Calculated properties

According to r2SCAN, B2Al4P5As in P3m1 has a lowest optical phonon at the zone centre (negative if imaginary) of 62.33 cm⁻¹.

At the AM05 level, Pb2ZrNbO6 in R3m shows a density of states within about 0.2 eV of the Fermi level of 0.390 states/eV per atom.

At the r²SCAN+D3(BJ) level, chalcopyrite CuBSe2 in I-42d (+0.5% biaxial strain in the (001) plane) (remark: without LO-TO splitting) shows a top optical phonon of 586 cm⁻¹.

At the OFR2 level, face-centered cubic Pt (+3% uniaxial strain along [001]) shows a volume of 15.2 Å³ per atom. As measured, unstrained Pt (Fm-3m) has a volume of 15.08 Å³/atom (diffraction).

According to r2SCAN, TiCo3Al2 in P4/mmm (remark: doubtful) has an elastic constant C44 of 125.2 GPa, a Poisson's ratio (Hill average) of 0.255, a longitudinal speed of sound in a polycrystal of 7.019 km/s, a transverse speed of sound in a polycrystal of 4.026 km/s and an elastic Debye temperature of 581.7 K.

According to MACE-MPA-0+D3(BJ) (machine-learned potential), CaPbCdO2Cl2 in Cm has a shear modulus (Hill average) of 18.80 GPa, a Young's modulus (Hill average) of 49.47 GPa, a Poisson's ratio (Hill average) of 0.316, a longitudinal speed of sound in a polycrystal of 3.648 km/s, a transverse speed of sound in a polycrystal of 1.892 km/s and an elastic Debye temperature of 228.9 K.

According to SCAN+rVV10, SbS2 in C2/m (+1% biaxial strain in the (001) plane) has a calculated smallest direct gap of 1.020 eV.

According to r²SCAN+rVV10, GeBi2SeTe3 in R3m (+1.2% biaxial strain in the (11-20) plane) has a lattice constant a of 4.297 Å, a lattice constant c of 42.10 Å, a density of 7.114 g/cm³, a mean distance to the nearest neighbour of 2.958 Å, a shortest distance from Ge to its first shell of neighbours of 2.827 Å and a longest distance from Ge to its first shell of neighbours of 3.259 Å.

According to HSE06, CsPdO6Br in P312 has a lowest optical phonon at the zone centre (negative if imaginary) of 49.77 cm⁻¹.

At the r²SCAN+D3(BJ) level, Ti3Sn2S5Se5 in P3m1 (at 2 GPa) shows a lattice constant a of 3.563 Å, a lattice constant c of 28.77 Å, a density of 4.914 g/cm³, a mean distance to the nearest neighbour of 2.522 Å, a shortest distance from Sn to its first shell of neighbours of 2.540 Å and a longest distance from Sn to its first shell of neighbours of 2.636 Å.

According to optB86b-vdW, InAl4As4Sb in R3m has a hole mass (harmonic mean over directions) of 0.223 m_e.

According to r²SCAN+rVV10, AsSb3Se3Te3 in Pm (remark: doubtful: the gap is so narrow that the bands may be inverted) has a mean electron mass of 0.18 electron masses.

According to HSE06, HgSiF6 in R-3 (remark: without LO-TO splitting) has a top optical phonon of 694 cm⁻¹.

According to r2SCAN, PtGe2 in Fm-3m has a highest zone-centre vibration of the computed cell of 220.0 cm⁻¹.

According to r²SCAN+D3(BJ)-ATM, NbAl in Fd-3m has a volume of 16.5 Å³ per atom.

At the HSE06 level, NaCuC2 in P4/mmm shows a calculated band gap of 2.02 eV.

At the PET-MAD-S 1.6 (machine-learned potential) level, ordered Ta5Mo0.5W0.5 in C2/m (+0.75% biaxial strain in the (001) plane) shows a volume of 17.8 Å³ per atom.

According to r2SCAN, ordered Sn0.5Ge0.5O2 in I-4m2 (+1% biaxial strain in the (001) plane) (remark: without LO-TO splitting) has a top optical phonon of 792 cm⁻¹.

At the PBEsol level, AgIn2AsS2 in I-4m2 shows a bulk modulus of 60 GPa.

According to r2SCAN, K2MoOF5 in I4mm (remark: doubtful) has a mean electron mass of 6.46 electron masses.

At the rev-vdW-DF2 level, delafossite RhPdO2 (-3% uniaxial strain along [11-20], other dimensions held) shows a calculated band gap of 0.00 eV. Experiment gives unstrained RhPdO2 (R-3m) a band gap of 0 eV (metallic, no gap).

According to PET-MAD-S 1.6 (machine-learned potential), ordered Cd0.75Hg0.25Te in R3m has a volume of 35.3 Å³ per atom.

At the GFN1-xTB (tight binding) level, B3N2As in I-4m2 (+2.25% uniaxial strain along [110], other dimensions held) shows an energy relative to the unstrained cell of 6.247 meV/atom and a uniaxial stress, positive in tension of 10.66 GPa.

At the LDA level, W2AlNi in Pmm2 shows a density of states within about 0.2 eV of the Fermi level of 0.901 states/eV per atom and a mean Fermi velocity of 2.677 10⁵ m/s.